Q: What does r2SCAN+rVV10 give for MgAsS3 (space group C2/m)?
A: The shear modulus is 20 GPa and the Young's modulus is 49 GPa.

Q: What does PBEsol give for Zr6Cr7 (space group R-3m)?
A: The volume is 15.8 Å³ per atom.

Task: estimate the r²SCAN result for a (101)-oriented surface of Zr2Nb2C3 (space group C2/m).
Answer: work function 3.64 eV

As measured, Ba3Mn2O8 (R-3m) has a volume of 15.53 Å³/atom (295 K, diffraction).
Task: estimate the HSE06 result for Ba3Mn2O8 (space group R-3m).
Answer: volume 15.6 Å³ per atom

Task: estimate the r²SCAN result for Co2MnGa (space group P4/mmm).
Answer: shear modulus 95 GPa and Young's modulus 244 GPa

Task: estimate the r²SCAN result for CuHg2AlS4 (space group I-42m).
Answer: density-of-states mass of the electrons 0.12 mₑ, density-of-states mass of the holes 7.38 mₑ, electrons' least distance to the next band, among the states near their edge 2.78 eV, electron mass in the lightest direction 0.13 mₑ, electron mass in the heaviest direction 0.14 mₑ and distance from the electrons' edge to the other spin's 0.00 eV

Task: estimate the r²SCAN result for orthorhombic Y2TiO5.
Answer: elongation of the equilibrium shape 1.11, flatness of the equilibrium shape 1.25, share of the equilibrium shape on its main form of face 52 %, mean surface energy of the equilibrium shape 1.056 J/m², formation energy of a 5 nm particle -3.619 eV per atom and sphericity of the equilibrium shape 0.86

Task: estimate the RPBE result for a (10-12)-oriented surface of Fe2Co3Ga (space group P-3m1).
Answer: adsorption energy of O by RPBE -0.444 eV

Task: estimate the r²SCAN result for Fe47GaGe16 (space group I4/mmm).
Answer: density 8.09 g/cm³, energy above competing phases 13 meV/atom, cohesive energy 4.50 eV/atom and states at Fermi level 0.41 per eV per atom

Q: What does HSE06 give for β-Tl3VO4?
A: The formation energy is -1.54 eV per atom.

Task: estimate the r2SCAN+rVV10 result for a (010)-oriented surface of SrAuGa (space group Imm2).
Answer: surface energy 1.08 J/m²

Q: What does r²SCAN give for a (20-1)-oriented surface of Cu2HgSnTeSe3 (space group Cm)?
A: The surface energy is 0.35 J/m².

In the lab, MgTe (F-43m) shows a band gap of 3.4 eV (zincblende, direct, low temperature) and a band gap of 3.67 eV (2 K).
Q: What does HSE06 give for MgTe (space group F-43m)?
A: The computed least direct gap is 3.28 eV and the computed band gap with spin-orbit coupling is 2.99 eV.

Task: estimate the r²SCAN result for a (31-1)-oriented surface of MgSnAsP (space group Cc).
Answer: surface energy 0.80 J/m²

In experiments on Co (Fm-3m), the mean surface energy is 2.282 J/m² (high temperature, near melting point).
Task: estimate the r2SCAN+rVV10 result for the (111) surface of Co (space group Fm-3m) (no spin).
Answer: surface energy 3.20 J/m²

Q: What does r²SCAN give for Ru2NbSi (space group Fm-3m)?
A: The density is 9.44 g/cm³, the energy above competing phases is 86 meV/atom, the cohesive energy is 6.42 eV/atom and the states at Fermi level is 0.67 per eV per atom.

Q: What does PBEsol give for Ca2CuAg (space group Amm2)?
A: The density is 4.28 g/cm³, the energy above competing phases is 23 meV/atom and the states at Fermi level is 0.58 per eV per atom.

Q: What does r²SCAN give for cubic pyrochlore Bi2Ti2O7?
A: The bulk modulus is 190 GPa.

Task: estimate the r²SCAN result for Nb5Se4 (space group I4/m).
Answer: surface energy of the lowest termination of the easiest face 0.33 J/m²

Q: What does r2SCAN+D4 give for a (0001)-oriented surface of Bi2SeS2 (space group R-3m)?
A: The ionization energy is 6.44 eV.

Task: estimate the r²SCAN result for CaNi (space group Cmcm).
Answer: magnetic moment 0.00 μB per atom

Task: estimate the r²SCAN result for a (011)-oriented surface of BaYCuTe3 (space group Cmcm).
Answer: surface energy 0.37 J/m²

Task: estimate the HSE06 result for CuIn7Ga8Al16O48 (space group C2).
Answer: computed band gap 1.52 eV

Q: What does r²SCAN give for a (012)-oriented surface of orthorhombic NiGe (slab: large)?
A: The adsorption energy of COOH by r2SCAN is -0.92 eV, the adsorption energy of HCOO by r2SCAN is -1.86 eV and the adsorption energy of COOH less that of HCOO by r2SCAN is 0.941 eV.